Simulation summary

crystal & symmetry & system & observed & method & remark & result \\
\hline
Sc6Ru4FeCo & P4/mmm & 2 + 2 superlattice & - & GGA-PBEsol & - & D(E) averaged from about 0.4 eV below to about 0.4 eV above E$_{F}$ 0.865 states/eV per atom; spin polarization ratio near the Fermi energy -23.18 %; highest spin magnetic moment among all atomic sites 1.680 μ_B \\
Gd$_{2}$VAsO$_{8}$ & I$\bar{4}$m2, No. 119 & 1 + 1 superlattice & - & optB88-vdW+U+SOC & - & highest spin magnetic moment among all atomic sites 6.795 μ_B; largest single-atom μ$_{orb}$ (magnitude) 0.008 μ_B \\
MoPt2-type VPt$_{2}$ & Immm, No. 71 & - & - & GGA-PBEsol & - & elastic Debye temperature θ$_{D}$ 381.7 K \\
Nb3Ta2Mo2 & R-3m & - & - & LDA & - & D(E) averaged from about 0.4 eV below to about 0.4 eV above E$_{F}$ 0.982 states/eV per atom \\
EuHCl & P4/nmm, No. 129 & - & - & HSEsol & - & net magnetization 2.33 μ_B/atom \\
TiNbCo4 & Pmma & 2 + 2 superlattice & - & vdW-DF-cx & - & D(E) averaged from about 0.4 eV below to about 0.4 eV above E$_{F}$ 1.562 states/eV per atom; spin polarization ratio near the Fermi energy -10.93 %; highest spin magnetic moment among all atomic sites 0.469 μ_B \\
Au$_3$RhTiHf & P4mm & 2 + 2 superlattice & - & r²SCAN & - & formation energy from the elements -0.64 eV per atom \\
BeHgSi$_{2}$As$_{4}$ & I$\bar{4}$, No. 82 & - & - & r²SCAN & - & hole effective mass (harmonic mean over directions) 0.191 m₀ \\
CsKCAs$_{2}$ & Cm, No. 8 & 1 + 1 superlattice & - & r²SCAN & doubtful & hole effective mass (harmonic mean over directions) 1.228 m₀ \\
Hf$_{3}$Zr$_{3}$GeBi$_{2}$ & P$\bar{6}$, No. 174 & 1 + 1 superlattice & - & GGA-PBEsol & - & D(E) averaged from about 0.4 eV below to about 0.4 eV above E$_{F}$ 0.768 states/eV per atom \\
ZrSeHI & - & atomically thin sheet, two layers, turned 180°, Se over I & - & vdW-DF-cx & doubtful & electron affinity (EA) 2.67 eV \\
monoclinic Pb2Sn2TeSSe2 & No. 8 & 1/1 SL & - & rev-vdW-DF2 & doubtful & hole effective mass (harmonic mean over directions) 0.174 m₀ \\
Ti2AlO & P63/mmc & - & - & SevenNet-0 (machine-learned potential) & - & C$_{44}$ 58.47 GPa; ν$_{VRH}$ 0.360; speed of sound (longitudinal, polycrystalline) 6.627 km/s; transverse elastic wave velocity in the polycrystal 3.099 km/s; elastic Debye temperature θ$_{D}$ 440.8 K \\
CuGeAsS & R3m & - & - & GGA-PBEsol & - & D(E) averaged from about 0.4 eV below to about 0.4 eV above E$_{F}$ 0.115 states/eV per atom \\
PdRhAl$_{4}$ & P4/mmm, No. 123 & 1 + 1 superlattice & - & MACE-MPA-0 (machine-learned potential) & - & B$_{0}$ 107 GPa \\
In$_{2}$AlGaN$_{2}$As$_{2}$ & Pm, No. 6 & 1 + 1 superlattice & - & r²SCAN & - & average Ga nearest-neighbor distance 1.959 Å; average Al nearest-neighbor distance 1.865 Å \\
AlSb & P4$_{2}$/mnm, No. 136 & - & AlSb (zincblende, F-43m): refractive index = 3.4 (300 K) & HSE & - & strong-absorption onset (α = 10 μm⁻¹) 2.756 eV; 589 nm reflectivity 30.82 %; index of refraction at 589 nm 3.496; optical constant k at λ = 589 nm 0.035; index of refraction at 193 nm 1.001; optical constant k at λ = 193 nm 2.608 \\
HfInN$_{2}$ & P4/nmm, No. 129 & 4 + 4 superlattice & - & HSE & - & calculated band gap E$_{g}$ 0.00 eV \\
Al$_{2}$SeSCl$_{2}$ & Pm, No. 6 & - & - & PET-OMAD-S+D3(BJ) (machine-learned potential) & - & volume 23.2 Å³ per atom \\
Zr$_{2}$TiSnS$_{2}$Se$_{6}$ & Cm, No. 8 & 2 + 2 superlattice & - & HSE06+D3(BJ) & - & calculated band gap E$_{g}$ 0.26 eV \\
InBiV2O8 & I-4 & 1 + 1 superlattice & - & MS0 & - & electron band mass 1.39 m₀ \\
Ca$_{3}$SiO & Pm$\bar{3}$m, No. 221 & - & - & HSE & - & ρ 2.624 g/cc; ⟨d$_{NN}$⟩ 2.546 Å; a-axis length 4.702 Å; average distance d$_{avg}$ from Si to the 12 nearest atoms 3.325 Å \\
chalcopyrite MgSiAs$_{2}$ & - & - & - & PBEsol+D3(BJ) & doubtful: it includes the strain energy of another functional's geometry & formation energy from the elements -0.24 eV per atom \\
B1 Mo1 O4 & I-4 & - & - & GGA-PBEsol & - & highest spin magnetic moment among all atomic sites 0.438 μ_B \\
Mn2B & I4/mcm & - & - & vdW-DF-cx & doubtful: the average over energy may be far from the value at the Fermi level itself, and can even change the other way & D(E) averaged from about 0.4 eV below to about 0.4 eV above E$_{F}$ 0.953 states/eV per atom \\
cubic Nb$_{3}$Sn & - & - & volume = 18.64 Å³/atom (diffraction) & r²SCAN & - & volume 18.7 Å³ per atom \\
B4SbAsP2 & Pm & 1 + 1 superlattice & - & MGGAC & - & hole effective mass (harmonic mean over directions) 0.330 m₀ \\
AgGaSeS & P$\bar{4}$m2, No. 115 & 2 + 2 superlattice & - & HSE & - & formation energy from the elements -0.57 eV per atom \\
Hf$_{3}$Zr$_{3}$FeSe$_{2}$ & P31m, No. 157 & 2 + 2 superlattice & - & r2SCAN+rVV10 & - & formation energy from the elements -0.66 eV per atom \\
In$_{3}$Ga$_{3}$As$_{2}$Sb$_{4}$ & C222, No. 21 & 1 + 1 superlattice & - & GGA-PBEsol & - & D(E) averaged from about 0.4 eV below to about 0.4 eV above E$_{F}$ 0.404 states/eV per atom \\
ZrIr2Cu & P4/mmm & - & - & WC & doubtful: the average over energy may be far from the value at the Fermi level itself, and can even change the other way & D(E) averaged from about 0.4 eV below to about 0.4 eV above E$_{F}$ 0.728 states/eV per atom \\
HfMn2AsP & P4/mmm & 1 + 1 superlattice & - & PET-OMat-S (machine-learned potential) & - & formation energy from the elements -0.56 eV per atom \\